When ordered GeBr0.5Cl1.5 [Pc] is calculated with optB86b-vdW, the magnetic moment is 0.00 Bohr magnetons per atom.

We ran linear response in PBEsol on LaRhSiH [P4/nmm] and found that its electron-phonon coupling constant λ is 0.39.

We ran r2SCAN on Be2ThTe4 [Cccm] and found that its formation energy from the elements is -0.78 eV per atom.

When rubidium dichloroiodide [Pa-3] is calculated with r2SCAN+rVV10, the heavier-carrier mean m* is 4.78 m_0 and the mean effective mass ratio max(me*, mh*)/min(me*, mh*) is 1.20.

When Ta2HSe4 [R3m] is calculated with r2SCAN (remark: the magnetic order is undecided), the magnetic moment is 0.11 Bohr magnetons per atom.

We ran HSE06 on bismuth niobate [P2/c] (remark: without LO-TO splitting) and found that its top zone-centre optical mode is 761 cm^-1. Experimentally, BiNbO4 (Pnna) has a highest zone-centre phonon of 894 cm⁻¹ (powder, Raman scattering at room temperature).

We ran DD-r2SCANH with spin-orbit coupling on Rb2RhInH6 [Fm-3m] and found that its bandgap difference (lowest direct − fundamental, DD-r2SCANH) is 0.00 eV.

When BaAl2F8 [C2/m] is calculated with r2SCAN, the formation energy from the elements is -3.98 eV per atom.

When Li5AgAs2 [R-3m] is calculated with a calculation of effective masses (r2SCAN on HSE06's structure, without spin-orbit coupling), the average hole effective mass is 0.62 m_0, the conduction-band density of states effective mass is 1.25 m_0, the m*e along the lightest axis is 0.37 m_0, the maximum directional electron effective mass is 0.38 m_0, the energy of the next band above the CBM at the same k-point, relative to the CBM is 2.53 eV and the m*_DOS,h is 1.78 m_0.

When Ni3H4 [Pm-3m] is calculated with r2SCAN, the formation energy from the elements is -0.02 eV per atom.

We ran r2SCAN on Rb2P3 [Fddd] and found that its density ρ is 2.71 g cm⁻³, its energy above the lowest-energy combination of other phases is -49 meV per atom and its atomisation energy per atom is 2.90 eV per atom.

We ran r2SCAN+rVV10 on Sb2PoTe2 [R-3m] and found that its magnetic moment is 0.00 Bohr magnetons per atom.

When Na2LuO2 [R-3m] is calculated with r2SCAN+rVV10, for the best-conducting or the mean polarisation, the photon energy at which the interband ε2 reaches 1 for the best-conducting or the mean polarization is 5.49 eV and the lowest plasmon energy for the most conductive or the average polarisation is 2.26 eV.

We ran r2SCAN on barium zincate [P3_121] and found that its ε∞ (r2SCAN) is 3.89.

We ran r2SCAN+rVV10 on Li2ThP2 [P-3m1] and found that its volume per atom is 20.6 Å^3/atom.

We ran PBEsol with the coupling to phonons on BaNF [C2/m] and found that its γ is 2.23 mJ/(mol K²).

When zinc gallium telluride [P-42m] is calculated with r2SCAN, the volume per atom is 30.6 Å^3/atom.

We ran r2SCAN on tetragonal zirconium oxysulfide [P4/nmm] and found that its calculated minimum vertical gap between the valence and conduction bands is 1.19 eV.

When SrCdAsF [P4/nmm] is calculated with r2SCAN+rVV10, the formation energy from the elements is -2.08 eV per atom.

When BaMgS4 [P2_1/c] is calculated with r2SCAN, the volume per atom is 23.8 Å^3/atom.

When MgCdZnP2 [P2/m] is calculated with HSE06, the calculated minimum vertical gap between the valence and conduction bands is 1.43 eV.

We ran r2SCAN+rVV10 on K8(BO3)2(O2) [C2/m] and found that its magnetic moment is 0.00 Bohr magnetons per atom.

When GaB2P3O12 [C2] is calculated with r2SCAN, the formation energy from the elements is -2.41 eV per atom.

When LaAl2Ge2 [P-3m1] is calculated with PBEsol, the resistivity ρ at 300 K is 21.8 μΩ·cm.

When NaBiP2S6 [P2_1] is calculated with r2SCAN, the formation energy from the elements is -0.57 eV per atom.

When dolomite-type SrSn(BO3)2 is calculated with r2SCAN+rVV10, the pressure coefficient of the mean refractive index is 1.29 10⁻³ per GPa, the maximum stress-optic constant C is 5 per TPa, the largest longitudinal-mode acousto-optic figure of merit is 0.41 10⁻¹⁵ s³/kg and the largest Brillouin scattering figure of merit n⁷p²/ρv is 23.4 10⁻⁹ m² s/kg.

We ran r2SCAN+rVV10 with independent particles and HSE06's gap, at long wavelengths on silicon carbide [P6_3/mmc] and found that its static birefringence Δn (IPA) is 0.705 and its zero-frequency IPA refractive index n(0) is 2.69. Measurements on SiC (phase not stated) find a size of the birefringence of 0.043 (visible) and a refractive index of 2.67 (at 589 nm).

We ran r2SCAN+rVV10 on Nd3Te4 [I-43d] and found that its density ρ is 7.30 g cm⁻³, its energy above the lowest-energy combination of other phases is 41 meV per atom and its DOS(EF) is 0.67 per eV per atom. In the lab, Nd3Te4 (I-43d) shows a density of 7.41 g/cm³ (cubic, theoretical density).

We ran r2SCAN+rVV10 on Sb(TeO3)Br [P3m1] and found that its magnetic moment is 0.00 Bohr magnetons per atom.

When Tl2Cu2SiS4 [Ibam] is calculated with r2SCAN+rVV10, the density ρ is 6.18 g cm⁻³, the energy above the lowest-energy combination of other phases is 1 meV per atom and the atomisation energy per atom is 3.89 eV per atom.

We ran PBEsol on strontium uranate [Cmmm] (temperature: 300) and found that its largest eigenvalue of the κl tensor at 300 K (Peierls–Boltzmann equation, DFT-PBEsol) is 12.57 W/(m·K), its orientation-averaged κph at 300 K with all elements monoisotopic, from PBEsol Boltzmann transport is 7.59 W/(m·K), its PBEsol-BTE ratio of four-phonon to total scattering for heat-transporting modes at T = 300 K is 12 % and its thermal-conductivity-weighted median phonon mean free path Λ50 at 300 K (Boltzmann transport, PBEsol) is 19.1 nm.

We ran HSE06 on CsBa3SnBi [R3m] and found that its calculated band-gap energy is 0.72 eV.